zinc-blende BeS (space group F-43m), +0.5% uniaxial strain along [110]; HSE06@PBE; computed band-gap energy 4.02 eV [expt.: unstrained BeS (F-43m): band gap = 5.5 eV]
α-quartz SiO2, biaxial ε∥ = -1.2%, (0001) plane; PBE+D3; computed band-gap energy 5.91 eV [expt.: unstrained SiO2 (quartz, P3121): band gap = 9.0 eV (approximate)]
hexagonal LaCl3; hybrid DFT (HSE06); computed band-gap energy 5.71 eV [expt.: band gap = 7.0 eV]
rhombohedral AgHF2 (space group R-3m), same cell size and shape as NaHF2; DFT-PBEsol; computed band-gap energy 1.15 eV
c-BN; PW91; computed band-gap energy 4.52 eV [expt.: band gap = 6.4 eV (cubic)]
trigonal Mg3Sb2 (space group P-3m1), biaxial ε∥ = +3%, (0001) plane; PBE+D2; computed band-gap energy 0.00 eV [expt.: unstrained Mg3Sb2 (hexagonal, P-3m1): band gap = 0.82 eV]
rutile SnO2, at a pressure of 1.5 GPa; hybrid DFT (HSE06); computed band-gap energy 2.72 eV [expt.: SnO2 (rutile, P42/mnm) at ambient pressure: band gap = 3.8 eV (powder, UV-vis-NIR diffuse reflectance)]
tetragonal ScTiN2 (space group P4/mmm), 1/1 superlattice; DFT (r2SCAN); computed band-gap energy 0.00 eV
rocksalt CsBr (space group Fm-3m); HSE06@PBE; computed band-gap energy 5.56 eV [expt.: CsBr (CsCl type, Pm-3m): band gap = 7.3 eV (mostly low-temperature values)]
orthorhombic InBr (space group Cmcm); MS2; computed band-gap energy 0.72 eV [expt.: band gap = 2.13 eV (an indirect exciton gap, at 2 K, by wavelength-modulated absorption, on a single crystal)]
cubic Ru2CuAl (space group Fm-3m); DFT (r2SCAN); computed band-gap energy 0.00 eV
cubic HfPtSi (space group F-43m); hybrid DFT (HSE06); computed band-gap energy 1.74 eV
D03 Cu3Sn; DFT (r2SCAN); computed band-gap energy 0.00 eV [expt.: Cu3Sn (Cmcm): band gap = 0 eV (metallic, no gap)]
rhombohedral GaBP2 (space group R3m); LDA (VWN); computed band-gap energy 0.26 eV
cubic CdSe (space group F-43m), biaxial ε∥ = +0.8%, (111) plane; rSCAN; computed band-gap energy 0.96 eV [expt.: unstrained CdSe (sphalerite, F-43m): band gap = 1.7 eV (300 K, direct)]
cubic KTaO3, biaxial ε∥ = +2.4%, (001) plane; TPSS; computed band-gap energy 2.16 eV [expt.: unstrained KTaO3 (cubic perovskite, Pm-3m): band gap = 3.65 eV (77 K, second of two analyses of same data, Faraday effect)]